Computed values

GaAlPSb(11-20) surface (P3m1), 8.2 Å thick by PBEsol → ionization energy 5.07 eV
LiF, (001) film, about 10 Å thick, with Ag for the outermost Li by MS2 → ionization energy 4.73 eV
CaF2, (111) film, about 9 Å thick, with Br for the outermost F by LDA → ionization energy 8.05 eV
rhombohedral Al4C3(11-20) surface, 5.0 Å thick by LDA → ionization energy 4.74 eV
scandium indium nitride Sc4InN5 (I4/mmm), (110)-oriented surface, 9.1 Å thick by PBE → ionization energy 3.84 eV
TiSiO4(010) surface (Cmmm), 9.5 Å thick by PBEsol → ionization energy 7.40 eV
HfSSe (C2/m), sheet, 3 layers by r2SCAN → ionization energy 5.99 eV
cadmium mercury telluride Cd2HgTe3 (I-4m2), (100)-oriented surface, 9.4 Å thick by LDA → ionization energy 5.37 eV
BiSbSeTe2, sheet by vdW-DF2 → ionization energy 5.32 eV
4H-ZnS(11-20) surface, 9.5 Å thick by LDA → ionization energy 6.15 eV; vs measured: ZnS (phase not stated): ionisation energy = 7.5 eV (photothreshold)
titanium oxide TiO2 (Pnma), (001)-oriented surface, 18.0 Å thick by optB88-vdW → ionization energy 6.61 eV; vs measured: TiO2 (P42/mnm): ionisation energy = 7.57 eV (single crystal, (001) face, UPS work function plus XPS valence-band edge)
Hf2TiSe6 (C2/m), sheet, 1 layer by r2SCAN+D3(BJ) → ionization energy 5.69 eV
thallium oxide Tl2O (R-3m), sheet, 1-layer-thick film by rev-vdW-DF2 → ionization energy 4.99 eV
cesium potassium bromide CsKBr2 (R-3m), (11-20)-oriented surface, 9.9 Å thick by PBE → ionization energy 5.45 eV
indium silver telluride InAgTe2 (P-42_1m), (100)-oriented surface, 3.7 Å thick by PBE → ionization energy 5.01 eV
hexagonal GaP(10-10) surface, 16.8 Å thick by PBE → ionization energy 5.22 eV; vs measured: GaP (F-43m): ionisation energy = 6 eV (approximate)
rock salt PbSe(110) surface, 13.2 Å thick by r2SCAN → ionization energy 4.78 eV
Sn2Se3S, sheet by LDA → ionization energy 6.23 eV
magnesium zinc oxide Mg5ZnO6 (C2/m), (100)-oriented surface, 6.3 Å thick by PBEsol → ionization energy 5.06 eV
strontium copper sulfide SrCu2S2 (I4/mmm), (100)-oriented surface, 11.2 Å thick by PBEsol → ionization energy 3.83 eV
anosovite-type Ta3N5(001) surface, 20.7 Å thick by LDA → ionization energy 5.17 eV; vs measured: Ta3N5 (orthorhombic, Cmcm): ionisation energy = 6.2 eV (nanostructure, UPS)
lead tin telluride PbSnTe2 (R-3m), (11-20)-oriented surface, 4.5 Å thick by PBEsol → ionization energy 4.54 eV
Pb3S2Se(010) surface (Immm), 6.0 Å thick by LDA → ionization energy 4.60 eV
MgSiO3, (001) film, approximately 7 Å thick, with Se on the outermost O sites by PBE → ionization energy 4.90 eV
wurtzite SiC(10-10) surface, 8.0 Å thick hydrogen-passivated film by PBE+D3 → ionization energy 5.02 eV
HfWN2O2 (Pc), (010) surface, 15.1 Å film by HSE06@PBE → ionization energy 7.18 eV
Ruddlesden-Popper Ba2PbO4(001) surface, 19.9 Å thick by PBEsol → ionization energy 4.05 eV
indium gallium selenide In5GaSe6, sheet by r2SCAN (remark: doubtful) → ionization energy 6.18 eV
cadmium chloride CdCl2, In_Cd defect in a sheet, dopant: In, 14.3% by PBEsol → ionization energy 5.31 eV
MgGeN2(11-20) surface (P3m1), 11.2 Å thick by HSE06 → ionization energy 5.53 eV
Ge4SSe3 (Pmc21), sheet, 1 layer by r2SCAN → ionization energy 4.70 eV
indium vanadium carbide InVC2 (R3m), (11-20)-oriented surface, 10.2 Å thick by revPBE → ionization energy 3.99 eV